How well do first-principles methods describe cubic double perovskite Sr2AlNbO6?

Static dielectric constant: experiment: 18.7 (polycrystal, 90 K, capacitance bridge); 19 (ceramic, at 8.3 GHz, sintered in oxygen); 25 (ceramic, microwave frequency); 31 (ceramic, microwave frequency) | calculated: revPBE 34; PBE0 26.9; RPBE 35.1; r²SCAN+D4 25.1; PBEsol 28.08; r²SCAN+D3 24.5; HSE06+D3 23.6; r²SCAN+rVV10 24.4; HSE06 26.9; r²SCANh 25; HSEsol 25.2; r²SCAN0 24; PBE 31.1; r²SCAN 25.6
Lattice constant a: experiment: 7.779 Å (295 K, X-ray powder diffraction) | calculated: revPBE 7.9 Å; revPBE+D3 7.798 Å; r²SCAN 7.787 Å; r²SCAN0 7.739 Å; HSE06 7.77 Å; PBEsol 7.765 Å; B3LYP 7.836 Å; PBE 7.849 Å; RPBE 7.918 Å; PBE0 7.77 Å; LDA 7.692 Å; r²SCANh 7.768 Å; r²SCAN+D4 7.772 Å; r²SCAN+D3 7.764 Å